rhombohedral NaRuBi2O6 (R3, no. 146), nitrogen replacing oxygen (3-fold site), site fraction 1/18 / r2SCAN / lattice constant a 5.656 Å / lattice constant c 14.64 Å / mean distance from the doped site to its nearest neighbour 1.714 Å / change in volume per atom 0.752 %
Mg2MnO3 (C2/m) / r2SCAN / lattice constant a 5.206 Å / lattice constant b 3.024 Å / lattice constant c 7.472 Å
TaMoCN (P-3m1), B substituting for C, 1 in 8 / r2SCAN / lattice constant a 2.943 Å / lattice constant c 11.55 Å / mean distance from the doped site to its 6 nearest neighbours 2.253 Å / change in volume per atom 0.666 %
cubic Ba2OsInO6 (Fm-3m, no. 225), lanthanum replacing barium, site fraction 1/8 / r2SCAN (remark: not the ground state) / lattice constant a 8.219 Å / mean distance from the doped site to its 12 nearest neighbours 2.800 Å / change in volume per atom -0.641 %
tetragonal Ti9InPd17 (I4mm, no. 107) / r2SCAN / lattice constant a 9.808 Å / lattice constant c 8.663 Å
tetragonal HfTi4N4 (I4/m, no. 87) / r2SCAN / lattice constant a 6.835 Å / lattice constant c 4.220 Å / density 7.176 g/cm³ / mean distance to the nearest neighbour 2.072 Å / shortest distance between two atoms 2.056 Å
Ca2SnO4 (Imma), V substituting for Sn, 1 in 4 / HSE06 / lattice constant a 6.418 Å / lattice constant b 6.611 Å / lattice constant c 9.423 Å / mean distance from the doped site to its 6 nearest neighbours 1.996 Å / change in volume per atom -2.210 %
monoclinic Rb2PdCl4F2 (C2/m, no. 12), nickel replacing palladium, site fraction 1/4 / r2SCAN / lattice constant a 11.79 Å / lattice constant b 6.769 Å / lattice constant c 6.894 Å / mean distance from the doped site to its 2 nearest neighbours 1.794 Å / change in volume per atom -0.937 %
TeO3 (R-3c) / r2SCAN / lattice constant a 4.937 Å / lattice constant c 13.06 Å; vs experimental value: a = 4.901, c = 13.03 Å (powder X-ray diffraction)
MgY4Ga3 (P4/mmm) / r2SCAN / lattice constant a 5.101 Å / lattice constant c 7.236 Å
tetragonal ordered Cd0.4Zn0.6Se (I-4m2, no. 119) / r2SCAN / lattice constant a 4.115 Å / lattice constant c 29.57 Å
tetragonal ordered Hf0.75Ti0.25N (P4/mmm, no. 123), oxygen replacing nitrogen (next to 2 Hf and 4 Ti), site fraction 1/16 / r2SCAN / lattice constant a 3.167 Å / lattice constant c 8.924 Å / mean distance from the doped site to its 6 nearest neighbours 2.337 Å / change in volume per atom 0.226 %
trigonal Hg2Zn4SeTe5 (P3m1, no. 156), gold replacing zinc (site 1 of 4), site fraction 1/12 / r2SCAN / lattice constant a 4.359 Å / lattice constant c 21.74 Å / mean distance from the doped site to its 4 nearest neighbours 2.722 Å / change in volume per atom 0.052 %
La3YO6 (R-3), N substituting for O (site 1 of 2), 1 in 24 / HSE06 / lattice constant a 10.12 Å / lattice constant c 11.80 Å / mean distance from the doped site to its 4 nearest neighbours 2.441 Å / change in volume per atom 0.402 %
tetragonal TiIrCo2 (P4/mmm, no. 123) / r2SCAN / lattice constant a 3.657 Å / lattice constant c 3.662 Å
D019 Mn3Ge, platinum replacing germanium, site fraction 1/6 / r2SCAN / lattice constant a 5.436 Å / lattice constant c 4.369 Å / mean distance from the doped site to its 12 nearest neighbours 2.741 Å / change in volume per atom -0.510 %